1. IrNiTe6 (R-3): r²SCAN volume 25 Å3/atom
2. Pu2K2O7 (P21/m): r2SCAN+U volume 16 Å3/atom
3. AlNi6Hf2 (P-3m1): r²SCAN volume 13 Å3/atom
4. CoNi5 (P4/mmm): r²SCAN volume 11 Å3/atom
5. Co2EuSi2 (I4/mmm): r²SCAN volume 15 Å3/atom
6. orthorhombic BaH4P2O8: r²SCAN volume 11 Å3/atom
7. HfPd2Sb (P63/mmc): r²SCAN volume 18 Å3/atom
8. YErO2Br2 (P4mm): r2SCAN+rVV10 volume 20 Å3/atom
9. C7H9N3S (P21/c): r2SCAN+rVV10 volume 10 Å3/atom
10. IrLaGe2 (Immm): r²SCAN volume 21 Å3/atom
11. Rh5Ti2As (Pbam): r²SCAN volume 14 Å3/atom
12. Ni5GeSi (P4/mmm): r²SCAN volume 11 Å3/atom
13. GaPdCa (Pbcm): r²SCAN volume 20 Å3/atom
14. HfCu2TeSe2 (C2/m): r²SCAN volume 22 Å3/atom
15. Ti (Cmcm): r²SCAN volume 17 Å3/atom [expt.: Ti (P63/mmc): volume 17.66 Å³/atom (diffraction)]
16. Pt2ScSi (Cmcm): r²SCAN volume 16 Å3/atom